DFT results

SbAlNAs [P3m1] was studied in MACE-MPA-0 (machine-learned potential), where its volume equals 20.4 Å³/atom.
A two-dimensional crystal of molybdenum(IV) telluride (two layers, turned 180°, Te over a hollow) was studied in DFT (r2SCAN), where its electron affinity equals 3.87 eV.
Within PET-OMat-S (machine-learned potential), V3Mn3Pb2 [P-6m2] is found to have a volume of 15.1 Å³/atom.
GaBIn2P4 [P-4m2] (1 + 1 superlattice) was studied in DFT-PBE, where its hole mass (harmonic mean over directions) equals 0.164 m_e.
A two-dimensional crystal of gallium monosulfide (two layers, parallel, S over a hollow) was studied in PBE+D3, where its ionization energy equals 5.75 eV.
Within vdW-DF-cx, Co2Ni2SiGe3 [Pm] (1 + 1 superlattice) is found to have an energy of formation of -0.32 eV/atom.
Within MACE-MPA-0 (machine-learned potential), HfNbCN [R3m] (2 + 2 superlattice) is found to have a volume of 11.6 Å³/atom.
Within DFT (LDA), Ta2N [R-3m] is found to have a density of states within about 0.4 eV of the Fermi level of 0.576 states/eV per atom.
Within PBE+D3(BJ), a two-dimensional crystal of InPN2 (two layers, parallel, N over In) is found to have a lattice constant a of 2.990 Å, a mean distance to the nearest neighbour of 1.812 Å, a height between the outermost atoms of 10.94 Å and a spacing of the two layers' centres of 7.202 Å.
Within AM05, tungsten mononitride [P63/mmc] is found to have a computed band gap of 0.00 eV.
CaF2-type nickel disilicide was studied in DFT-PBEsol, where its volume equals 13.0 Å³/atom. When it is measured, the volume is 13.17 Å³/atom (diffraction).
Within EAM (force field), PtNiCu [P3m1] is found to have a bulk modulus of 165 GPa.
Within PET-OMAD-S (machine-learned potential), PdPtGeSi [Pmn21] (2 + 2 superlattice) is found to have a volume of 15.3 Å³/atom.
Within PET-OMAD-S (machine-learned potential), Ta6BSi2 [P-62m] is found to have an energy of formation of -0.56 eV/atom.
Within MACE-MPA-0 (machine-learned potential), Mn2Cd2AsPI2 [P3m1] (2 + 2 superlattice) is found to have an energy of formation of -0.12 eV/atom.
Within PET-OMAD-S (machine-learned potential), TaNbW2C2N2 [Pmm2] (3 + 3 superlattice) is found to have an energy of formation of -0.75 eV/atom.
Within DFT-PBEsol, InBSb2 [P-4m2] is found to have an energy of formation of 0.40 eV/atom.
Within DFT (LDA), Al2SbAs [P-4m2] (1 + 1 superlattice) is found to have a mean electron mass of 0.16 m_e.
Pb2Sn2SeSTe2 [Pm] (1 + 1 superlattice) was studied in MACE-MPA-0 (machine-learned potential), where its energy of formation equals -0.42 eV/atom.
Within rSCAN, AlInGa2Sb4 [P3m1] (1 + 1 superlattice) is found to have a computed band gap of 0.00 eV.
Within MACE-MPA-0+D3(BJ) (machine-learned potential), caesium peroxide [Immm] is found to have an energy of formation of -1.25 eV/atom. Measurements on CsO (Immm) find a formation enthalpy of -120.5 kcal/mol for Cs2O2.
Within rVV10, a two-dimensional crystal of chromium diselenide is found to have a work function of 5.68 eV.
Within r²SCAN+D3(BJ), TaNbW2S4Se4 [Pm] (1 + 1 superlattice) is found to have a density of 7.504 g/cm³, a mean distance to the nearest neighbour of 2.460 Å, a lattice constant a of 5.745 Å, a lattice constant b of 3.318 Å, a lattice constant c of 12.80 Å and a β of the conventional cell of 100.1 °.
A two-dimensional crystal of ZrSeTe was studied in DFT-PBE, where its computed smallest direct gap equals 0.656 eV.